Computed values

We ran r2SCAN+D4 on K3NaTe2O6 in P-3 (-3.6% biaxial strain in the (0001) plane, other dimensions held) and found that its reciprocal of the direction-averaged inverse hole effective mass is 2.118 m0, its strain energy E_s is 16.61 meV per atom and its mean in-plane stress (negative in compression) is -4.064 GPa.
When SbGa₇PAs₇ in #8 is calculated with MACE-MPA-0 (machine-learned potential) (remark: without LO-TO splitting), the maximum zone-center phonon frequency (no LO-TO splitting) is 318 1/cm.
We ran GGA-PBEsol on Co3Ni2Si10 in R-3m and found that its electronic DOS in a window of about ±0.4 eV centered on the Fermi energy is 0.234 states/eV per atom.
We ran GGA-PBEsol on PtNiCuAl₃ in #156 (on the lattice of CoNiCuAl3) and found that its ρλ along the c-axis is 17.89 10⁻¹⁶ Ω m².
We ran PET-OMat-S (machine-learned potential) on LiPt₂In₃ in #160 and found that its mean atomic volume is 22 A^3/atom.
When a nanosheet of tungsten disulfide is calculated with HSE, the calculated minimum direct band gap is 2.281 eV.
When Mg₃Y₂Bi₄ in #215 is calculated with MACE-MPA-0 (machine-learned potential), the E_form is -0.3 eV atom⁻¹.
We ran GGA-PBEsol on a nanosheet of ordered Hf₀.₇₅Ti₀.₂₅S₀.₂₅Se₁.₇₅ (+2% biaxial strain in its plane) and found that its electron affinity χ is 5.3 eV.
We ran TPSS on a sheet of Sn2GeSe6 (+6% biaxial strain in its plane) and found that its VBM depth below vacuum is 6.4 eV.
Measurements on Al (Fm-3m) at ambient pressure find a volume of 16.41 Å³/atom (diffraction). We ran PET-MAD-S 1.6 (machine-learned potential) on fcc aluminum (at 4 GPa) and found that its mean atomic volume is 15 A^3/atom.
We ran HSE on ordered Cd₀.₅Hg₀.₅S₀.₅Te₀.₅ in #156 (+1.2% uniaxial strain along [0001]) and found that its calculated band gap E_g is 0.3 eV.
We ran RPBE on CuGaSSe in Cc (-1.2% biaxial strain in the (100) plane) and found that its mean atomic volume is 22 A^3/atom.
We ran PET-OMAD-S (machine-learned potential) on In3GaNAs3 in Pm and found that its E_form is -0.1 eV atom⁻¹.
When PbZrO₂Se in #123 is calculated with GGA-PBE, the lowest zone-center optical phonon frequency (negative if imaginary) is -169.3 1/cm.
We ran r²SCAN on Sr₃Hf₂SnO₉ in #123 (at 2.5 GPa) and found that its reciprocal of the direction-averaged inverse hole effective mass is 1.313 m0.
When PbSiCl₆ in #149 (+0.75% shear strain between [11-20] and [0001]) is calculated with PBE+D3(BJ) (remark: doubtful), the reciprocal of the direction-averaged inverse hole effective mass is 2.760 m0.
When unstrained Si (Fd-3m) is measured, the volume is 20.02 Å³/atom (diffraction). We ran GGA-PBEsol on 2H-silicon (-2.25% biaxial strain in the (0001) plane) and found that its mean atomic volume is 19 A^3/atom.
We ran LDA on rock-salt sodium chloride and found that its average electron effective mass is 0.37 m0.
When TaRuCoAl in #99 is calculated with GGA-PBEsol, the C13 is 148.7 GPa, the C33 is 394.0 GPa, the C44 is 88.49 GPa, the unscreened plasma energy averaged over polarisation directions is 3.673 eV, the Drude ħω_p (ab-plane component) is 4.289 eV and the ⟨ρλ⟩ (orientational average) is 13.68 10⁻¹⁶ Ω m².
When InP (F-43m) is measured, the volume is 25.27 Å³/atom (diffraction). When ZB indium phosphide is calculated with LDA, the mean atomic volume is 25 A^3/atom.
We ran rev-vdW-DF2 on MnHfO₂Br₂ in #25 (+2.4% uniaxial strain along [010]) (remark: doubtful) and found that its average electron effective mass is 3.75 m0.
We ran LDA on ZnHfO₃ in #8 and found that its calculated band gap E_g is 2.8 eV.
We ran SevenNet-0 (machine-learned potential) on ordered Sn₀.₂₅Si₀.₇₅O₂ in #5 (-1.5% uniaxial strain along [010]) and found that its strain energy E_s is 0.320 meV per atom and its uniaxial stress (tension positive) is -0.410 GPa.
We ran PET-OMat-S (machine-learned potential) on SnSi₃CGe₃ in #160 and found that its lowest zone-center optical phonon frequency (negative if imaginary) is 76.98 1/cm.